DFT-PBEsol predicts that RhCo (space group P3m1, No. 156) ((0001) biaxial strain, ε = -1.2%) has a net magnetic moment μ of 0.85 μB per atom.
DFT-PBEsol predicts that LiMn2O3 (space group C2/c, No. 15) ((100) biaxial strain, ε = +2%) (remark: not the ground state) has a net magnetic moment μ of 1.34 μB per atom.
DFT-PBEsol predicts that CaHoPd2 (space group Fm-3m, No. 225) ((001) biaxial strain, ε = -1.5%) (remark: not the ground state) has a net magnetic moment μ of 0.91 μB per atom.
DFT-PBE gives MnCoB2 (space group Pmn2_1, No. 31) (+1.2% [001] uniaxial strain) a net magnetic moment μ of 0.49 μB per atom. Experiment gives unstrained Co0.5Mn0.5B (alloy, Pnma) a saturation moment per atom of 0.4245 μB (VSM).
DFT-PBEsol gives Sr2MgIrO6 (space group Fm-3m, No. 225) ((001) biaxial strain, ε = -3.6%) (remark: not the ground state) a net magnetic moment μ of 0.10 μB per atom.
AM05 predicts that ferrous bromide (space group P4_2/mnm, No. 136) (remark: not the ground state) has a net magnetic moment μ of 1.33 μB per atom. Experimentally, FeBr2 (P-3m1) has a saturation moment per atom of 1.416 μB (in a saturating field, 4.2 K, magnetization above the metamagnetic transition at 3.15 T).
DFT-PBE gives TiTaO4 (space group P-4m2, No. 115) a net magnetic moment μ of 0.15 μB per atom.
DFT (r2SCAN) predicts that La3Fe5SiO14 (space group P3, No. 143) has a net magnetic moment μ of 0.22 μB per atom.
DFT (r2SCAN) predicts that cobalt (space group Fm-3m, No. 225) has a net magnetic moment μ of 1.87 μB per atom. As measured, it has a saturation moment per atom of 1.8 μB (fcc).
DFT (r2SCAN) predicts that VTiGe2 (space group Pmmn, No. 59) (using the HfTiGe2 cell parameters) (remark: doubtful) has a net magnetic moment μ of 0.20 μB per atom.
DFT-PBEsol predicts that La2MnFeO6 (space group P4/mmm, No. 123) has a net magnetic moment μ of 0.67 μB per atom.
DFT-PBEsol predicts that GaVCGe (space group R3m, No. 160) has a net magnetic moment μ of 0.10 μB per atom.